First-principles data

According to DFT-PBEsol, CdZnS2 (space group P-4m2) has a cell parameter a of 3.932 Å, a c of 11.32 Å, a density of 4.590 g cm⁻³, a mean nearest-neighbor separation of 2.403 Å, a distance from cadmium to the closest atom in its first coordination shell of 2.506 Å and a longest Cd bond length in the first coordination shell of 2.511 Å.

According to DFT (r2SCAN), HfNiSi3 (space group P2/m) (under biaxial strain of +0.8% in the (100) plane) has a cell parameter a of 3.858 Å, a lattice constant b of 3.797 Å, a c of 10.33 Å, a density of 7.189 g cm⁻³, a mean nearest-neighbor separation of 2.322 Å and a distance from nickel to the closest atom in its first coordination shell of 2.156 Å.

According to r²SCAN+D3(BJ), TaPtTe5 (space group Cmcm) (under biaxial strain of -1.5% in the (010) plane) has a cell parameter a of 3.687 Å, a lattice constant b of 13.62 Å, a c of 15.27 Å, a density of 8.782 g cm⁻³, a mean nearest-neighbor separation of 2.701 Å and a distance from tantalum to the closest atom in its first coordination shell of 2.822 Å.

At the DFT-PBEsol level, PtPd3Ge2Si2 (space group P4mm) shows a cell parameter a of 3.414 Å, a c of 10.15 Å, a density of 10.05 g cm⁻³ and a mean nearest-neighbor separation of 2.475 Å.

At the DFT (r2SCAN) level, InBPSb (space group P3m1) (-1.2% axial strain in the [1-100] direction) shows a cell parameter a of 3.871 Å, a c of 6.636 Å, a density of 5.328 g cm⁻³, a mean nearest-neighbor separation of 2.201 Å, a distance from antimony to the closest atom in its first coordination shell of 2.359 Å and a longest Sb bond length in the first coordination shell of 2.377 Å.

According to DFT (r2SCAN), WCu5 (space group Amm2) (under biaxial strain of -1.5% in the (100) plane) has a cell parameter a of 4.306 Å, a lattice constant b of 2.482 Å, a c of 13.67 Å, a density of 11.40 g cm⁻³, a mean nearest-neighbor separation of 2.482 Å and a distance from tungsten to the closest atom in its first coordination shell of 2.482 Å.

At the hybrid DFT (HSE06) level, YCuSe2 (space group C2/m) shows a cell parameter a of 14.71 Å, a lattice constant b of 4.083 Å, a c of 7.111 Å, a density of 5.482 g cm⁻³, a mean nearest-neighbor separation of 2.565 Å and an interaxial angle β in the conventional cell of 118.3 deg. In the lab, YCuSe2 (trigonal, P-3) shows a density of 5.57 g/cm³ (X-ray).

At the DFT-PBEsol level, UPt2 (space group Cmcm) shows a cell parameter a of 4.111 Å, a lattice constant b of 9.722 Å, a c of 5.586 Å, a density of 18.69 g cm⁻³ and a mean nearest-neighbor separation of 2.793 Å. In experiments on it, a = 4.12, b = 9.68, c = 5.6 Å (diffraction, on the paper's own axes).